DD-RSH-CAM with spin-orbit coupling run on Sn3TeSe5 (P31m) finished: computed excess of the least direct gap over the band gap by DD-RSH-CAM = 0.36 eV
HSE06 run on cubic potassium calcium trichloride finished: computed least direct gap = 6.44 eV
G0W0 from r2SCAN run on cubic CsSnCl3 (Pm-3m), start: r²SCAN finished: least direct gap by G0W0 from r2SCAN = 1.87 eV, excess of the least direct gap over the band gap by G0W0 from r2SCAN = 0.00 eV [lab value: optical gap = 2.83 eV (at room temperature, by diffuse reflectance, on a powder)]
r2SCAN run on dolomite-type barium titanium borate finished: electronic permittivity = 3.82, lowest optical vibration at Γ = 89 cm⁻¹, highest vibration at Γ, with the longitudinal shift = 1404 cm⁻¹, mean frequency of the polar vibrations = 145 cm⁻¹
r2SCAN+rVV10 run on Pb3InS3I (P3m1) finished: energy of formation = -0.6 eV per atom
r2SCAN run on Th-Rh-Pd compound Th4RhPd (I422) finished: energy of formation = -0.5 eV per atom
r2SCAN run on Cu2PdWTe4 (P-42m), no spin finished: computed band gap = 0.4 eV
r2SCAN run on Li-Mg-Ag-In compound LiMgAgIn (F-43m) finished: density = 5.77 g/cm³, energy above competing phases = 6 meV/atom, cohesive energy = 2.42 eV/atom, states at Fermi level = 0.22 per eV per atom
rev-vdW-DF2 run on dimercury oxide (P21/m) finished: computed least direct gap = 0.81 eV
PBE run on SrRuSi3 (strontium ruthenium silicide) (I4mm) finished: density = 4.93 g/cm³, energy above competing phases = 76 meV/atom, cohesive energy = 4.85 eV/atom, states at Fermi level = 0.44 per eV per atom
PBE run on Y3H4Cl2 (P-3m1) finished: volume = 18 Å³ per atom
r2SCAN run on thulium oxide selenide (P-3m1) finished: density = 9.10 g/cm³, energy above competing phases = -80 meV/atom
r2SCAN+rVV10 run on gold(III) oxide chloride (P21/c) finished: volume = 19 Å³ per atom [lab value: AuOCl (R-3): volume = 18.98 Å³/atom (diffraction)]
G0W0 from r2SCAN run on thallium monochloride (Cmcm), start: r²SCAN finished: least direct gap by G0W0 from r2SCAN = 4.04 eV, excess of the least direct gap over the band gap by G0W0 from r2SCAN = 0.09 eV [lab value: TlCl (CsCl structure, Pm-3m): smallest direct gap = 3.41 eV (4.2 K, X6+ to X6-)]
r2SCAN+D4 run on NbSeCl (C2/m) finished: energy of formation = -1.3 eV per atom
r2SCAN+rVV10 run on Ca3Au5P4 (calcium gold phosphide) (R-3m) finished: share of sunlight that a flat surface absorbs = 60 %, plasmonic quality −ε1/ε2 at 633 nm = 0.00, reflectance at 633 nm = 40 %